How well do first-principles methods describe AlB2-type TiB2 (P6/mmm)?

### Lattice thermal conductivity at 300 K
| source | value | notes |
|---|---|---|
| DFT-r2SCAN | 140 W/(m K) | calculated |
| experiment | 64.4 W/(m K) | thermal conductivity, AlB2 type |
| experiment | 0.66 W/(cm K), or 66 W/(m K) | thermal conductivity |

### Lattice constant a
| source | value | notes |
|---|---|---|
| vdW-DF3-opt2 | 3.022 Å | calculated |
| BLYP | 3.043 Å | calculated |
| RPBE | 3.049 Å | calculated |
| PBE0 | 3.012 Å | calculated |
| AM05 | 3.016 Å | calculated |
| BEEF-vdW | 3.03 Å | calculated |
| DFT-PBEsol | 3.018 Å | calculated |
| DFT (LDA) | 2.994 Å | calculated |
| LAK | 3.034 Å | calculated |
| DFT-PBE | 3.032 Å | calculated |
| SCAN | 3.017 Å | calculated |
| optB86b-vdW | 3.027 Å | calculated |
| DFT-HSE06 | 3.014 Å | calculated |
| DFT-r2SCAN | 3.025 Å | calculated |
| experiment | 3.025 Å | X-ray powder diffraction |

### Thermal expansion at 300 K
| source | value | notes |
|---|---|---|
| PET-OMAD-S (machine-learned potential) | 5.548 10⁻⁶/K | calculated |
| DFT-PBEsol | 4.646 10⁻⁶/K | calculated |
| r2SCAN, fully quasi-harmonic | 5.1 10⁻⁶/K | calculated |
| PBEsol, fully quasi-harmonic | 4.9 10⁻⁶/K | calculated |
| DFT-PBE | 4.956 10⁻⁶/K | calculated |
| r2SCAN, quasi-harmonic to first order | 5 10⁻⁶/K | calculated |
| PBEsol, quasi-harmonic to first order | 4.8 10⁻⁶/K | calculated |
| DFT-r2SCAN | 5 10⁻⁶/K | calculated |
| experiment | 8.28 10⁻⁶/K | - |
| experiment | 7.5 10⁻⁶/K | polycrystal, 298 to 1273 K |
| experiment | 8.1 10⁻⁶/K | 298 to 1573 K |